Calculated properties

Q: What does r²SCAN give for Ca3SeS2 in P-3m1?
A: The V/N is 24.1 A^3/atom.

Q: What does r2SCAN+rVV10 give for Ag2CdSiTe2Se2 in C2?
A: The V/N is 27.9 A^3/atom.

Task: estimate the r2SCAN+rVV10 result for HfI₃ in #193.
Answer: V/N 37.1 A^3/atom

Task: estimate the r²SCAN result for Bi12RuO20 in I23.
Answer: V/N 16.2 A^3/atom

Task: estimate the r²SCAN result for La₃ZnAlS₇ in #173.
Answer: V/N 23.3 A^3/atom

Experiment gives LiYbF4 (I41/a) a volume of 11.63 Å³/atom (diffraction).
Task: estimate the r²SCAN result for LiYbF4 in I41/a.
Answer: V/N 11.5 A^3/atom

Experimentally, CeCrOS2 (C2/m) has a volume of 16.96 Å³/atom (diffraction).
Task: estimate the r²SCAN result for CeCrOS₂ in #12.
Answer: V/N 17.0 A^3/atom

Measurements on NaRhO2 (R-3m) find a volume of 10.75 Å³/atom (diffraction).
Task: estimate the r²SCAN result for O3-NaRhO₂ in #166.
Answer: V/N 10.7 A^3/atom